When AgCuS [Cmme] is calculated with HSE, the computed energy gap is 1.04 eV. As measured, AgCuS (room-temperature orthorhombic (beta), Cmc21) has a band gap of 0.9 eV (optical diffuse reflectance).

When wurtzite cadmium sulfide [P6_3mc] is calculated with HSE, the computed energy gap is 2.19 eV. In the lab, CdS (P63mc) shows a band gap of 2.4 eV (bulk).

We ran r²SCAN on HfBeB [P6_3/mmc] and found that its computed energy gap is 0.00 eV.

We ran HSE on K2BaNb2O7 [I4/mmm] and found that its computed energy gap is 2.86 eV.

When AgZnVO4 [I-4] is calculated with DD-r²SCANH with spin-orbit coupling, the computed energy gap is 4.80 eV.

We ran r²SCAN on Ca4GeN4 [P2_1/c] and found that its computed energy gap is 1.84 eV.

We ran G0W0 with spin-orbit coupling on Li3BiTe3 [R3c] and found that its computed energy gap is 2.12 eV.

When BaMgAs2O7 [P-1] is calculated with r²SCAN+rVV10, the computed energy gap is 4.35 eV.

When BaThF6 [P-6m2] is calculated with HSE, the computed energy gap is 7.50 eV.

We ran HSE on ThTi2O6 [C2/m] and found that its computed energy gap is 4.69 eV.

We ran HSE on PbReO4I [R3] and found that its computed energy gap is 3.35 eV.

When LaPdSb [F-43m] is calculated with r²SCAN, the computed energy gap is 0.45 eV.